Compound & Symmetry & System & Theory & Remark & Result & experiment \\
\hline
Fe$_{2}$Ni & I4/mmm, No. 139 & neutral nickel-site vacancy, -0.5% biaxial strain in the (001) plane, 27-atom supercell & DFT (LDA) & - & average outward displacement of the defect's nearest neighbors -0.029 Å; largest displacement magnitude among host-lattice atoms 0.032 Å & - \\
AlBN$_{2}$ & Cm, No. 8 & mercury-on-aluminum substitution (site 2 of 3), 1 of 9 replaced & PBEsol+D3 & doubtful: the moment doesn't fit the electron count, so bands are partly filled on this k-mesh & net μ$_{spin}$ per cell 0.502 μ_B; maximum site-projected spin moment 0.142 μ_B & - \\
Ta$_{2}$O$_{5}$ & Cmmm, No. 65 & (010) face, slab thickness = 19.5 Å & RPBE & doubtful: it includes the strain energy of another functional's geometry & surface energy γ 0.39 J/m² & - \\
C15 ZrV$_{2}$ & - & neutral vanadium antisite on the zirconium site, V-rich environment, 24 atoms per supercell & DFT (LDA) & doubtful: it includes the strain energy of another functional's geometry & E$_{f}$ 1.13 eV & - \\
hcp Pd & P6$_{3}$/mmc, No. 194 & neutral boron interstitial, vs. pure elements, 36 atoms/cell & PET-MAD-S 1.6 (machine-learned potential) & - & E$_{f}$ -1.22 eV & - \\
SbI$_{3}$F$_{8}$ & P$\bar{1}$, No. 2 & - & PBEsol+D3 & - & computed E$_{gap}$ 1.49 eV & - \\
chalcopyrite CuInSe2 & I-42d & (110) surface, 8.2 Å film & DFT-PBEsol & - & ionization potential (IP) 5.05 eV & CuInSe2 (I-42d): ionisation energy = 5.65 eV (single crystal, (011) face, photoelectron spectroscopy) \\
Al5GaP2As3Sb & Cm & - & PET-MAD-S 1.6 (machine-learned potential) & - & v$_{L}$ (polycrystal) 5.716 km/s; isotropic aggregate V$_{S}$ 3.275 km/s; elastic Debye temperature θ$_{D}$ 380.3 K & - \\